{"formula": "MoO2 (molybdenum dioxide)", "sg": "Pnma", "xc": "r²SCAN+U", "largest site-resolved magnetic moment [μ_B]": 1.16, "saturation magnetic polarisation J_s [T]": 0.60, "energy of the lowest non-ferromagnetic order relative to the ferromagnetic state [meV per magnetic atom]": 30}
{"formula": "Ca3Gd2Nb5N10", "sg": "R-3m", "xc": "r2SCAN", "K_0 [GPa]": 215}
{"formula": "Mn2CuNaF8", "sg": "P-1", "xc": "r2SCAN", "largest site-resolved magnetic moment [μ_B]": 4.08, "saturation magnetic polarisation J_s [T]": 0.63, "energy of the lowest non-ferromagnetic order relative to the ferromagnetic state [meV per magnetic atom]": -61}
{"formula": "Mo3ZnSe4", "sg": "P1", "xc": "r2SCAN", "cell volume per atom [Å³ per atom]": 20.2}
{"formula": "AgTe", "sg": "Cmcm", "xc": "r2SCAN", "cell volume per atom [Å³ per atom]": 27.0, "measured": "AgTe (Pnma): volume 25.74 Å³/atom (diffraction)"}
{"formula": "NiBeO3", "sg": "P63/mmc", "case": "NSP calculation", "xc": "r2SCAN", "cell volume per atom [Å³ per atom]": 10.8}
{"formula": "HfOS (hafnium oxysulfide)", "sg": "P213", "xc": "r2SCAN", "crystal density [g/cm^3]": 8.21, "decomposition energy ΔE_d (compound minus competing phases) [meV per atom]": -4, "atomization energy per atom [eV per atom]": 6.86}
{"formula": "Fe6ScGe6", "sg": "P6/mmm", "xc": "r2SCAN", "E_f [eV per atom]": -0.21}
{"formula": "PbIBr (lead bromide iodide)", "sg": "Pnma", "xc": "DD-r²SCANH with spin-orbit coupling", "offset of the lowest direct gap above the band gap computed with DD-r²SCANH [eV]": 0.14}
{"formula": "Pb3IrLa5", "sg": "P63/mcm", "xc": "r2SCAN", "remark": "the crystal is unstable", "ΔE for La(s) release [eV per La atom]": 0.73}
{"formula": "AlPt4Si", "sg": "P4/mmm", "xc": "PBEsol", "total magnetic moment per atom [Bohr magnetons per atom]": 0.00}
{"formula": "Cr2Pr2Si4C", "sg": "Cmmm", "case": "NSP calculation", "xc": "PBE", "remark": "4f levels left out", "computed energy band gap [eV]": 0.00}
{"formula": "VTl2O3", "sg": "P21/m", "xc": "r²SCAN+U", "crystal density [g/cm^3]": 7.82, "decomposition energy ΔE_d (compound minus competing phases) [meV per atom]": 80}
{"formula": "MnBr2 (manganese(II) bromide)", "sg": "R3m", "xc": "r²SCAN+U", "E_f [eV per atom]": -1.20, "measured": "MnBr2 (hexagonal, P-3m1): formation enthalpy -384.9 kJ/mol, or -1.33 eV/atom (298 K)"}
{"formula": "SnCdTl2Te4", "sg": "I-42m", "xc": "r²SCAN+rVV10", "crystal density [g/cm^3]": 7.31, "decomposition energy ΔE_d (compound minus competing phases) [meV per atom]": -17, "atomization energy per atom [eV per atom]": 2.82}
{"formula": "Sn2Mn2Ba", "sg": "I4/mmm", "xc": "r²SCAN+rVV10", "crystal density [g/cm^3]": 6.16, "decomposition energy ΔE_d (compound minus competing phases) [meV per atom]": -18, "atomization energy per atom [eV per atom]": 3.67, "DOS(E_F) [per eV per atom]": 0.15}
{"formula": "Be2W", "sg": "Fd-3m", "xc": "PBE", "crystal density [g/cm^3]": 10.67, "decomposition energy ΔE_d (compound minus competing phases) [meV per atom]": -230, "atomization energy per atom [eV per atom]": 5.59, "DOS(E_F) [per eV per atom]": 0.11, "measured": "Be2W (P63/mmc): density 10.744 g/cm³ (X-ray density)"}
{"formula": "B2O2NH", "sg": "C2", "xc": "HSE06", "total magnetic moment per atom [Bohr magnetons per atom]": 0.00}
{"formula": "MgH2F4", "sg": "P21/c", "xc": "r²SCAN+rVV10", "frequency of the lowest-lying optic mode at the zone centre [cm^-1]": 89, "top of the phonon spectrum at Γ with the LO–TO correction applied [cm^-1]": 2941}
{"formula": "AlGaCdS4", "sg": "I-4", "xc": "HSEsol", "E_f [eV per atom]": -0.96}
{"formula": "EuPb2SbO6", "sg": "R-3", "xc": "r2SCAN", "E_f [eV per atom]": -1.87}
{"formula": "V4CNH2", "sg": "P2/c", "xc": "r2SCAN", "K_0 [GPa]": 276}
{"formula": "PdP2 (palladium diphosphide)", "sg": "C2/c", "xc": "r2SCAN", "total magnetic moment per atom [Bohr magnetons per atom]": 0.00}
{"formula": "GaFeNb", "sg": "P-62m", "xc": "r2SCAN", "computed energy band gap [eV]": 0.00}
{"formula": "Au2Na2Ge", "sg": "Fdd2", "xc": "r2SCAN", "E_f [eV per atom]": -0.34}
{"formula": "Ti4SiC5", "sg": "I4/m", "xc": "PBE", "total magnetic moment per atom [Bohr magnetons per atom]": 0.00}
{"formula": "CsAsF6 (cesium hexafluoroarsenate)", "sg": "R-3m", "xc": "PBE", "computed E_g (direct) [eV]": 5.26}
{"formula": "Rb4Sr(O2)3", "sg": "P-6", "xc": "r2SCAN", "total magnetic moment per atom [Bohr magnetons per atom]": 0.00}
{"formula": "MoPO4", "sg": "Cmcm", "xc": "r2SCAN", "E_f [eV per atom]": -2.14}
{"formula": "Sm2AgIn3", "sg": "P3m1", "xc": "r2SCAN", "remark": "4f moments left out", "total magnetic moment per atom [Bohr magnetons per atom]": 0.00}
{"formula": "GaZn2PN4", "sg": "I-4", "xc": "HSE06", "computed energy band gap [eV]": 3.94}
{"formula": "Ga2BeAu2", "sg": "P-3m1", "xc": "r2SCAN", "total magnetic moment per atom [Bohr magnetons per atom]": 0.00}